First-principles data

triclinic InTlBa₂Br₅Cl (P1), on the lattice of Sr2TlInBr5Cl by LDA → calculated minimum direct energy gap 3.194 eV
SrInAlTeSe3 (Aem2) by PBEsol → transverse elastic wave velocity in the polycrystal 1.831 km/s, Debye temperature (elastic) 196.6 K
InGaPAs (P3m1) by optB88-vdW → volume 25.5 Å³ per atom
rhombohedral Be₂HgCd₂S₅ (R3m) by vdW-DF-cx (remark: doubtful: it includes the strain energy of another functional's geometry) → formation enthalpy -0.65 eV/atom
cubic In₅Mg₃Au₄ (P4̄3m) by LDA → average DOS within approximately ±0.4 eV of the Fermi level 0.359 states/eV per atom
monoclinic Al₂Se₂ClBr (Cm) by BLYP+D3 → lowest optical phonon frequency at Γ (imaginary shown as negative) 37.25 cm^-1
CuAl4InO8 (R3m) by PBEsol → c33 375.2 GPa, c44 63.95 GPa, Poisson's ratio (Voigt–Reuss–Hill average) 0.306, aggregate compressional wave velocity VP 7.668 km/s, transverse elastic wave velocity in the polycrystal 4.050 km/s, Debye temperature (elastic) 626.0 K
rhombohedral HgCdTe₂ (R3m) by r²SCAN → calculated density 6.669 g/cm^3, mean NN distance 2.841 Å, cell length a 4.646 Å, lattice constant c 22.71 Å, ⟨d⟩ from the Te site to its 4 NNs 2.843 Å
orthorhombic Ga₃BAs₂Sb₂ (Pmm2) by r²SCAN (remark: without LO-TO splitting) → highest-frequency Γ mode without LO–TO splitting 526 cm^-1
orthorhombic Mo₅Ta₄W₃ (Imm2) by SG4 → formation enthalpy -0.12 eV/atom
InAlN2 (I-42d), -1.5% uniaxial strain along [001] by vdW-DF-cx → E_strained − E_unstrained 0.947 meV per atom, longitudinal stress in uniaxial tension (+) or compression (−) -1.490 GPa
tetragonal IrPtBaGe₂ (I4̄m2) by r²SCAN+SOC → formation enthalpy -0.70 eV/atom
rhombohedral Mo₄Nb (R3̄m) by r²SCAN → calculated density 9.871 g/cm^3, mean NN distance 2.735 Å, cell length a 4.492 Å, lattice constant c 13.77 Å, ⟨d⟩ from the Nb site to its 8 NNs 2.762 Å
orthorhombic GaTi (Pnma) by LDA → energy difference ΔE with respect to the P4/mmm phase 55.77 meV per atom
monoclinic GaCl₂I (C2/m), at 3 GPa by rVV10 → volume 28.1 Å³ per atom
monoclinic Si₃C (C2/m), -0.75% biaxial strain in the (001) plane by r²SCAN → lowest optical phonon frequency at Γ (imaginary shown as negative) 47.63 cm^-1
monoclinic In₄AsP₃ (Cm), on the lattice of In4SbP3 by r²SCAN → mean NN distance 2.614 Å, ⟨d⟩ from the As site to its 4 NNs 2.666 Å
m-hafnium oxide, +3.38% shear strain between [001] and [010] by evGW@r²SCAN → calculated minimum direct energy gap 6.527 eV [experimental value: unstrained HfO2 (monoclinic, P21/c): smallest direct gap = 5.61 eV (powder, 300 K, diffuse reflectance)]
MnNiCu2 (I4/mmm) by HSE06 → lowest optical phonon frequency at Γ (imaginary shown as negative) 158.8 cm^-1
orthorhombic Zn₂Mg₂STe₃ (Pmm2) by SevenNet-0 (machine-learned potential) → isotropic shear modulus μ (Hill approximation) 14.62 GPa, Young's modulus (Voigt–Reuss–Hill average) 39.35 GPa, highest zone-center phonon frequency of the computed cell 329.7 cm^-1, mixing enthalpy with respect to Pmm2 Mg₄STe₃ and Pmm2 Zn₄STe₃ 3.169 meV per atom, Poisson's ratio (Voigt–Reuss–Hill average) 0.346, aggregate compressional wave velocity VP 3.820 km/s
trigonal ZnSbP (P3m1) by HSE06 → average DOS within approximately ±0.2 eV of the Fermi level 0.316 states/eV per atom, ⟨vF⟩ 8.829 10⁵ m/s
tetragonal MnLa₂O₂ (I4/mmm) by PBEsol (remark: not the ground state) → average DOS within approximately ±0.2 eV of the Fermi level 0.923 states/eV per atom, spin polarisation near the Fermi level -53.68 %, isotropic shear modulus μ (Hill approximation) 20.14 GPa, Young's modulus (Voigt–Reuss–Hill average) 53.44 GPa, c11 100.7 GPa, c12 32.93 GPa
Sn2CSi5 (P-42m) by HISS → average DOS within approximately ±0.2 eV of the Fermi level 0.064 states/eV per atom, isotropic shear modulus μ (Hill approximation) 64.91 GPa, Young's modulus (Voigt–Reuss–Hill average) 159.9 GPa, c11 160.3 GPa, c12 68.70 GPa, c13 65.21 GPa
rhombohedral Ag₃Na₃Sb₂ (R3̄m) by PET-OMat-S+D3(BJ) (machine-learned potential) → compression modulus 32 GPa